DFT results

Calculations on NaCl-type mercuric sulfide with N12-SX yield a computed band gap of 0.0 eV. In the lab, HgS (red HgS, P3121) shows a band gap of 2.1 eV.
With HSE06 hybrid DFT, we obtain for CuLiO2Sr (space group Imma) ((1+1) SL) (remark: doubtful: two programs disagree under PBEsol) a computed band gap of 3.4 eV.
With EV93, we obtain for Ba2MgNZn (space group P4/mmm) a computed band gap of 0.0 eV.
Calculations on CoCr2Ir2Ni (space group Pm) ((1+1) SL) with r2SCAN meta-GGA yield a computed band gap of 0.0 eV.
With DFT-LDA, we obtain for AlCo2GaMn2Rh2 (space group P-4m2) ((2+2) SL) a computed band gap of 0.0 eV.
Calculations on Al2LaO6Sc (space group P4/mmm) ((1+1) SL) with HSE06 hybrid DFT yield a computed band gap of 3.4 eV.
With DFT (PBEsol), we obtain for GaPd2Zr (space group P63/mmc) a computed band gap of 0.0 eV.
Calculations on As2GaIn (space group P3m1) ((3+3) SL) with r2SCAN meta-GGA (remark: doubtful: the gap is so narrow that the bands may be crossed or inverted) yield a computed band gap of 0.1 eV. As measured, Ga0.5In0.5As (alloy) has a band gap of 0.8 eV (polycrystal, 100 K, direct, n = 5e16 to 2.5e18 cm-3, photoconductivity).
With HSE03, we obtain for wurtzite gallium(III) phosphide (space group P63mc) a computed band gap of 2.0 eV. Measurements on GaP (P63mc) find a band gap of 2.19 eV (nanostructure, film, 10 K, photoluminescence excitation).
Calculations on A15 PdV3 (space group Pm-3n) with HSE06 hybrid DFT yield a computed band gap of 0.0 eV. When PdV3 (Pm-3n) is measured, the band gap is 0 eV (A15, a metal, no gap).
With r2SCAN meta-GGA, we obtain for CLaNbSi2V (space group P4/mmm) ((1+1) SL) a computed band gap of 0.0 eV.
Calculations on BCNi2Rh4Sc2 (space group P4/mmm) ((2+2) SL) with OFR2 yield a computed band gap of 0.0 eV.
Calculations on CeCuOS (space group P4/nmm) with SCAN+rVV10 yield a computed band gap of 0.0 eV.
With HISS, we obtain for CoPt2W (space group Ama2) a computed band gap of 0.0 eV.
Calculations on Sc4AuCu2Cd (space group R-3m) with HSE12s yield a computed band gap of 0.0 eV.
With HSE06 hybrid DFT, we obtain for MoSi2-type AlAu2 a computed band gap of 0.0 eV. In the lab, AlAu2 (phase not stated) shows a band gap of 0 eV (metallic, no gap).
With SOGGA, we obtain for Mo2PtRuSi2 (space group P21/c) ((2+2) SL) a computed band gap of 0.0 eV.
Calculations on cubic barium tin oxide (space group Pm-3m) with HISS yield a computed band gap of 4.0 eV. Measurements on BaSnO3 (Pm-3m) find a band gap of 3.0 eV.
With HSE06 hybrid DFT, we obtain for SnPbTe2 (space group P4/nmm) (2 + 2 superlattice) a computed band gap of 0.7 eV.
With HSE12s, we obtain for AgMg2Ru (space group P4/mmm) a computed band gap of 0.0 eV.
With RS-DDH, we obtain for rhombohedral potassium niobium oxide a computed band gap of 4.1 eV.
Calculations on Fe2SiV (space group F-43m) with r2SCAN meta-GGA (remark: doubtful) yield a computed band gap of 0.0 eV.
Calculations on PtRhCo8 (space group P4/m) (1 + 1 superlattice) with PBEsol+DMFT yield a computed band gap of 0.0 eV.
Calculations on Ti2Ru3Bi2 (space group R3m) with HSE06 hybrid DFT yield a computed band gap of 0.8 eV.